Computed values

monoclinic ZnSiO3 (No. 12), +3% uniaxial strain along [010], other dimensions held
functional: PBE0@PBE
calculated bandgap: 5.12 eV

W3GaN (Pm-3m), -3.6% uniaxial strain along [001]
functional: LDA (VWN)
calculated bandgap: 0.00 eV

Pt8In2Te (P4/mmm), -1.5% biaxial strain in the (001) plane
functional: MACE-MPA-0 (machine-learned potential)
strain energy per atom: 3.863 meV/atom
mean in-plane stress (negative in compression): -2.444 GPa

Se (P3121), -2.25% biaxial strain in the (0001) plane
functional: PBE+D3(BJ)
lattice parameter a: 3.974 angstrom
lattice parameter c: 5.197 angstrom
mass per unit volume: 5.534 g cm⁻³
mean nearest-neighbour distance: 2.453 angstrom
minimum first-shell distance around Se: 2.453 angstrom
distance from selenium to the furthest atom in its first coordination sphere: 2.453 angstrom
experimental value: unstrained Se (hexagonal (metallic), P3121): density = 4.79 g/cm³; unstrained Se (hexagonal, P3121): a = 4.35, c = 4.95 Å (X-ray diffraction)

tetragonal EuHfO2Cl2 (No. 99)
functional: PBEsol
cell volume per atom: 16.7 A^3/atom

rock-salt HfC, -1% biaxial strain in the (110) plane
functional: WC
average DOS within approximately ±0.2 eV of the Fermi level: 0.144 states/eV per atom

cubic TaPd5 (No. 216)
functional: PBE
average DOS within approximately ±0.2 eV of the Fermi level: 0.517 states/eV per atom

hexagonal ordered InGa0.5Al0.5Se3 (No. 187)
functional: LDA
ΔHf: -0.47 eV per atom

orthorhombic MgCoPtO4 (No. 74)
functional: r2SCAN
maximum local spin moment: 2.620 μB

trigonal SnSi5 (No. 156), +1.2% biaxial strain in the (0001) plane
functional: PET-OMAD-S (machine-learned potential)
remark: without LO-TO splitting
highest phonon wavenumber at q = 0 (without LO–TO splitting): 470 cm-1

hexagonal PtMoS4 (No. 187)
functional: PBE+D3(BJ)
cell volume per atom: 17.9 A^3/atom

orthorhombic Co3NiSi8 (No. 65), -3% biaxial strain in the (001) plane
functional: GFN1-xTB (tight binding)
cell volume per atom: 13.5 A^3/atom

WMo3S7Se (P3m1), +1% biaxial strain in the (0001) plane
functional: PBEsol
electron effective mass m*: 0.65 m_e

rhombohedral ordered Cd0.2Mg0.8S0.8Te0.2 (No. 160), +1% biaxial strain in the (0001) plane
functional: PBE
cell volume per atom: 25.8 A^3/atom

nickeline (NiAs) (P63/mmc), at 5 GPa
functional: PBE
lattice parameter a: 3.609 angstrom
lattice parameter c: 4.980 angstrom
mass per unit volume: 7.901 g cm⁻³
mean nearest-neighbour distance: 2.427 angstrom
minimum first-shell distance around As: 2.427 angstrom
distance from arsenic to the furthest atom in its first coordination sphere: 2.427 angstrom
experimental value: NiAs (NiAs type, P63/mmc) at ambient pressure: a = 3.61, c = 5.02 Å; NiAs (hexagonal, P63/mmc) at ambient pressure: density = 7.57 g/cm³

fluorite HfH2 (No. 225)
functional: PBE
cell volume per atom: 8.8 A^3/atom
experimental value: HfH2 (I4/mmm): volume = 8.79 Å³/atom (diffraction)

Ni2MnGa (I4/mmm), +1.5% uniaxial strain along [100]
functional: PBEsol
magnetic moment: 1.01 μB per atom
experimental value: unstrained Ni2MnGa (Fm-3m): saturation moment per atom = 1 μB (bulk samples)

tetragonal W2N (No. 136)
functional: PBEsol
mass per unit volume: 17.16 g cm⁻³
mean nearest-neighbour distance: 2.013 angstrom
lattice parameter a: 5.099 angstrom
lattice parameter c: 2.841 angstrom
average distance from the W site to its 3 nearest neighbors: 2.094 angstrom
experimental value: W2N (cubic, Fm-3m): density = 17.7 g/cm³

trigonal ordered Cd0.5Zn0.5O (No. 156), on the lattice of MgZnO2
functional: PBEsol
mean nearest-neighbour distance: 1.940 angstrom
average distance from the Cd site to its 4 nearest neighbors: 2.061 angstrom

Al5AsSb4 (R3m), +1% biaxial strain in the (0001) plane
functional: PBEsol
cell volume per atom: 28.4 A^3/atom

tetragonal PbTiO3, +1.6% uniaxial strain along [110]
functional: optB88-vdW
calculated bandgap: 1.63 eV

Sn5Si11 (Pm)
functional: r2SCAN
mass per unit volume: 3.871 g cm⁻³
mean nearest-neighbour distance: 2.438 angstrom
lattice parameter a: 7.090 angstrom
cell length b: 4.059 angstrom
lattice parameter c: 13.46 angstrom
conventional unit-cell parameter β: 90.58 degrees

monoclinic SnPtS2Se2 (No. 10)
functional: PBE+D3(BJ)
remark: doubtful: the gap is so narrow that the bands may be inverted
electron effective mass m*: 0.61 m_e

orthorhombic CsLuTi2O6 (No. 38), at 4.5 GPa
functional: PBEsol
cell volume per atom: 12.0 A^3/atom